With PET-OMat-S (machine-learned potential), we obtain for Zr₃Ti₆CN₂ (space group C2/m) a formation energy per atom of -0.83 eV atom⁻¹. With r²SCAN+SOC, we obtain for PdPt₃Ag₂S₆ (space group C2/m) a formation energy per atom of -0.41 eV atom⁻¹. Calculations on RbBe2BO3F2 (space group R32) with PET-MAD-S 1.6 (machine-learned potential) yield a mean atomic volume of 12.5 Å³/atom. When it is measured, the volume is 12.53 Å³/atom (293 K, diffraction). With rev-vdW-DF2, we obtain for TaNbTiSnS₈ (space group P1̄) (remark: doubtful: the cell and its end members may not have kept one structure) a ΔE_mix vs. P1̄ Nb₂TiSnS₈ and P1̄ Ta₂TiSnS₈ of -1.127 meV per atom.